{"compound": "As2In3P", "space_group": "Imm2", "system": "(100) surface plane, t_film = 6.4 Å", "method": "HSE06", "calculated electronic band gap [eV]": 1.08, "experiment": "bulk As2In3P (alloy, F-43m): band gap 0.7 eV (0 K, transmission edge and photoluminescence)"}
{"compound": "magnesium zinc oxide (Mg3Zn2O5)", "space_group": "C2/m", "method": "PBEsol", "shortest interatomic distance d_min [Å]": 2.100}